1. Cr3WTi2C6 (C2/m), uniaxial strain ∥ [010]: -3%: BEEF-vdW net moment 0.4 μB/atom
2. URhIn (P-62m), +1% isotropic strain within the (0001) plane: r2SCAN meta-GGA net moment 0.8 μB/atom
3. V5Ru4Co (P4/mmm): BEEF-vdW net moment 0.3 μB/atom
4. Ti3VO8 (Immm), +0.75% isotropic strain within the (100) plane: HSE06 hybrid DFT net moment 0.1 μB/atom
5. Mn3B7O13Br (F-43c), spins parallel: PBEsol+U net moment 0.6 μB/atom
6. Fe6PtNi (P4/mmm), P4/mmm configuration, 33% heteroatomic pairs: PBEsol+SOC net moment 2.1 μB/atom
7. Sr2NiO2Cl2 (I4/mmm), ferromagnetic order: TASK net moment 0.2 μB/atom
8. Pb2MnNSb (P4/mmm): vdW-DF-C09 (remark: not the ground state) net moment 0.8 μB/atom
9. Co3Pt2Pd5 (P4/mmm): r2SCAN meta-GGA net moment 0.8 μB/atom
10. LaIrSbO6 (P312), in the LaTaSbO6 lattice: LAK net moment 0.1 μB/atom
11. SmFe2C2 (I4/mmm): WC net moment 1.1 μB/atom
12. MnBeSe2 (P-4m2), UUD spin structure: EV93 net moment 0.4 μB/atom
13. UCuAs2 (P4/nmm): OFR2 net moment 0.6 μB/atom; vs lab value: net moment 0.318 μB/atom (by magnetic measurements, on a single crystal)
14. TaCoNi2Al4 (P4/mmm): LAK net moment 0.2 μB/atom
15. Hf2CrMn (Fm-3m), -3% uniaxial strain along [111], other dimensions held: r2SCAN+SOC net moment 0.7 μB/atom
16. rosiaite-type nickel(II) antimonate (P-31m), at 6 GPa: DFT-LDA net moment 0.2 μB/atom
17. Hf2VSe4Te2 (C2/m): r2SCAN+D3(BJ) net moment 0.2 μB/atom
18. ZrNbVN3 (Imm2), -2.4% (001) biaxial strain, out-of-plane dimension fixed: DFT (PBEsol) net moment 0.0 μB/atom
19. VPt3 (Pm-3m), +3% isotropic strain within the (001) plane: WC net moment 0.3 μB/atom; vs lab value: unstrained VPt3 (Pm-3m): saturation moment per atom 0.025 μB (4.2 K, high-field magnetization to 150 kOe)
20. LaFe2Ga (P6_3/mmc), ferromagnetic order: optB88-vdW net moment 0.4 μB/atom
21. Co3Si (Pm-3m), ferromagnetic order: PBEsol+SOC net moment 0.3 μB/atom
22. RbTmO2 (R-3m): HSE06 hybrid DFT net moment 0.5 μB/atom
23. UIrAl (P-62m): HSEsol net moment 0.7 μB/atom; vs lab value: saturation moment per atom 0.32 μB (magnetization)
24. Cs2CoF5 (P4/mmm): r2SCAN meta-GGA net moment 0.0 μB/atom
25. D023 MnPd3: MGGAC net moment 1.3 μB/atom
26. Ba3MnSb2O6 (P-3m1), at 6 GPa: HSE06 hybrid DFT net moment 0.4 μB/atom
27. iron distannide (Fddd), ferromagnetic order: AM05 net moment 0.5 μB/atom
28. Fe2ZnGa (I4/mmm): DFT (PBEsol) net moment 0.0 μB/atom
29. V2CoNiSi2 (P-4m2): revTPSS (remark: doubtful) net moment 0.1 μB/atom
30. PtCoNi (P3m1): AM05 net moment 0.9 μB/atom
31. CoPd7Pt (Imm2), ferromagnetic order: MS-PBEl net moment 0.6 μB/atom
32. CdFeC2O6 (R-3), spins alternating (10-10) planes: r2SCAN meta-GGA net moment 0.0 μB/atom